Computed values

| compound | symmetry | system | method | average volume per atom [Å³ per atom] | lab value |
|---|---|---|---|---|---|
| CaLa2SiN | P4/mmm, No. 123 | - | HISS | 24.0 | - |
| Pd3Al | Immm, No. 71 | - | PET-MAD-S 1.6 (machine-learned potential) | 14.5 | - |
| hexagonal VSi2 | - | uniaxial [11-20] strain of -2.4% | DFT-PBEsol | 12.2 | unstrained VSi2 (P6422): volume 12.82 Å³/atom (diffraction) |
| NiHf | P21/m, No. 11 | - | DFT (r2SCAN) | 16.0 | - |
| Mg2HfZr7Zn2 | I4mm, No. 107 | - | DFT-PBEsol | 21.0 | - |
| Zn3S2Te | Imm2, No. 44 | - | Stillinger-Weber (force field) | 22.8 | - |
| FrYSe2 | R-3m, No. 166 | uniaxial [11-20] strain of +1.6% | r2SCAN+SOC | 33.7 | - |
| Sr2AuP | Fm-3m, No. 225 | - | PBEsol+D3 | 25.0 | - |
| InGa3SbAs3 | Pm, No. 6 | - | HISS | 25.2 | - |
| Y2S3 | P-3m1, No. 164 | - | PET-OMAD-S+D3(BJ) (machine-learned potential) | 23.0 | Y2S3 (P21/m): volume 23.57 Å³/atom (293 K, diffraction) |
| NiGe | P4/nmm | - | HISS | 12.6 | NiGe (Pnma): volume 13.40 Å³/atom (diffraction) |
| RuCo2Ag | P3m1, No. 156 | under 3 GPa pressure | PET-OMat-S (machine-learned potential) | 13.2 | - |
| CsMgBr3 | P63/mmc, No. 194 | - | vdW-DF3-opt1 | 31.2 | - |
| Pt5In | P-62m, No. 189 | (0001) plane strained biaxially by -1.6% | mBEEF | 15.2 | - |
| MoAl5 | Amm2 | - | DFT (LDA) | 15.2 | MoAl5 (R-3c): volume 15.47 Å³/atom (diffraction) |
| Sc2Se2Te | Immm, No. 71 | - | mBEEF | 27.7 | - |
| CsRbV2N4 | F-43m | +2% uniaxial strain along [110] | AM05 | 17.9 | - |
| CdSnS3 | R-3 | - | MACE-MPA-0+D3(BJ) (machine-learned potential) | 21.8 | - |
| AlSb | P63/mmc, No. 194 | (0001) plane strained biaxially by +1% | DFT (r2SCAN) | 23.5 | unstrained AlSb (F-43m): volume 28.86 Å³/atom (diffraction) |
| Cs2HfCl4Br2 | C2/m, No. 12 | - | DFT-PBEsol | 31.8 | - |
| Hf2SnSSe5 | Cm, No. 8 | uniaxial [010] strain of +2% | r2SCAN+D3(BJ) | 25.7 | - |
| SrAl2S4 | I422, No. 97 | (110) plane strained biaxially by -0.8% | PBEsol+D3(BJ) | 21.7 | - |
| Sr3La2O5Te | P4/mmm, No. 123 | - | DFT (r2SCAN) | 22.4 | - |
| MgY2Zn | P4/mmm | - | MACE-MPA-0 (machine-learned potential) | 25.2 | - |